Computed values

compound	symmetry	case	measured	method	remark	result
rhombohedral TaSTe	No. 160	-	-	rev-vdW-DF2	-	cell volume per atom 23.4 Å^3/atom
VNbO4	Pmma	-	-	GGA-PBE	-	a-axis lattice constant 6.152 Å; b-axis lattice constant 3.972 Å; lattice parameter c 8.798 Å; volumetric mass density 3.211 g/cc; ⟨dNN⟩ 1.886 Å; shortest V–neighbor distance in the first coordination shell 1.785 Å
AgCl	P63mc	-	AgCl (Fm-3m): electron mass 0.43 m_e (polaron)	GGA-PBEsol	-	electron band mass 0.26 m_0
orthorhombic SrPbTi2O6	No. 44	fixed BaSrTi2O6 cell	-	GGA-PBE	doubtful	harmonic mean of the directional hole effective masses 1.087 m_0
tetragonal ordered BeS0.8Se0.2	No. 119	-	-	PET-OMAD-S (machine-learned potential)	-	formation energy from the elements -1.05 eV atom⁻¹
cubic MgTe	No. 225	P3221 before optimization	MgTe (wurtzite, P63mc): density 3.85 g/cm³	GGA-PBEsol	-	volumetric mass density 4.896 g/cc; ⟨dNN⟩ 2.953 Å; a-axis lattice constant 5.907 Å; shortest interatomic distance involving Mg 2.953 Å
tetragonal Pb2InTaO6	No. 123	-	-	GGA-PBE	-	cell volume per atom 14.2 Å^3/atom
trigonal Hf3SSe5	No. 156	-	-	PET-OMAD-S+D3(BJ) (machine-learned potential)	-	c44 24.11 GPa; Poisson's ratio from the Hill-averaged bulk and shear moduli 0.204
hexagonal RbO	No. 189	fixed KO cell	-	HSE06@PBE	-	theoretical E_gap 4.20 eV
orthorhombic Sr2SnZrO6	No. 38	pressurized to 2 GPa	-	vdW-DF-C09	-	electron band mass 0.31 m_0
trigonal PtSeTe	No. 156	pressurized to 1.5 GPa	-	PBE+D3(BJ)	-	lowest zone-center optical phonon frequency (negative if imaginary) 125.3 cm^-1
tetragonal ordered Hf0.5Ti0.5O2	No. 119	+2% (001) biaxial strain	-	PET-OMat-S (machine-learned potential)	-	elastic strain energy 9.075 meV per atom; mean biaxial stress (tension positive) 5.640 GPa
monoclinic ZrSi5N8	No. 6	-	-	HSE06@PBE	-	theoretical E_gap 4.01 eV
rhombohedral ScTlSe2	No. 166	uniaxially strained by -3.6% along [0001], zero transverse strain	-	GGA-PBE	doubtful: the gap is so narrow that the bands may be crossed or inverted	theoretical smallest direct gap 0.624 eV
monoclinic CuAlMo2O8	No. 3	-	-	r2SCAN meta-GGA	-	a-axis lattice constant 4.540 Å; b-axis lattice constant 5.578 Å; lattice parameter c 4.871 Å; volumetric mass density 5.524 g/cc; ⟨dNN⟩ 1.856 Å; interaxial angle β in the conventional cell 90.03 °
Nb2AsP	Cm	-4.5% uniaxial strain along [100]	-	GGA-PBEsol	-	cell volume per atom 16.0 Å^3/atom
TiS2	-	nanosheet	-	DFT-LDA	-	DOS within ~0.2 eV of EF 0.186 states/eV per atom
InAgSi2O6	I-42m	-	-	GGA-PBE	-	theoretical E_gap 0.18 eV
WMoTe4	P-6m2	-	-	rev-vdW-DF2	-	theoretical E_gap 0.74 eV
Co2NiIn3	P-3m1	-	-	GGA-PBE	-	formation energy from the elements 0.07 eV atom⁻¹
cubic PbZrO3	No. 221	-	PbZrO3 (Pbam): volume 14.27 Å³/atom (100 K, diffraction)	LAK	-	cell volume per atom 14.7 Å^3/atom
monoclinic KMnP2S7	No. 5	-	-	PET-OMat-S (machine-learned potential)	-	Voigt–Reuss–Hill shear modulus 7.20 GPa; E_VRH 18.37 GPa; Poisson's ratio from the Hill-averaged bulk and shear moduli 0.276; longitudinal sound velocity vl (polycrystalline) 3.175 km s⁻¹; polycrystalline shear wave velocity 1.766 km s⁻¹; elastic-constant Debye temperature TD 200.6 K
thortveitite (Sc2Si2O7)	-	+2% (001) biaxial strain	-	GGA-PBEsol	-	theoretical E_gap 4.31 eV
Ta3SnS6	P63/mcm	-3% biaxial strain in the (0001) plane	-	GGA-PBE	-	DOS within ~0.4 eV of EF 0.282 states/eV per atom; elastic strain energy 25.68 meV per atom; mean biaxial stress (tension positive) -6.522 GPa
tetragonal Sc2InN3	No. 139	-	-	PET-MAD-S 1.6 (machine-learned potential)	-	Voigt–Reuss–Hill shear modulus 131.3 GPa; E_VRH 319.7 GPa; c11 387.0 GPa; c12 64.79 GPa; c13 118.7 GPa; c33 321.4 GPa
orthorhombic Fe2TiO5	No. 36	+3% uniaxial strain parallel to [100]	unstrained Fe2TiO5 (C2/c): volume 10.43 Å³/atom (diffraction)	GGA-PBE	-	cell volume per atom 11.8 Å^3/atom
RuCo3NiSi10	Cm	+1% uniaxial strain along [010]	-	GGA-PBEsol	-	theoretical E_gap 0.00 eV
rhombohedral Cs4CdAsP	No. 160	-	-	r2SCAN meta-GGA	-	formation energy from the elements -0.52 eV atom⁻¹
rhombohedral ordered MgSn0.5Si0.5O3	No. 146	+1.5% (0001) biaxial strain	-	PBEsol+D3(BJ)	-	electron band mass 0.37 m_0
hexagonal ScSbSe2Te2	No. 187	-	-	PBE+D3(BJ)	-	DOS within ~0.2 eV of EF 0.639 states/eV per atom
orthorhombic K2VF7	No. 59	-	-	r2SCAN meta-GGA	-	magnetic moment 0.00 μB per atom
trigonal Cu2ScGaO4	No. 164	-	-	GGA-PBE	-	bulk modulus K 138 GPa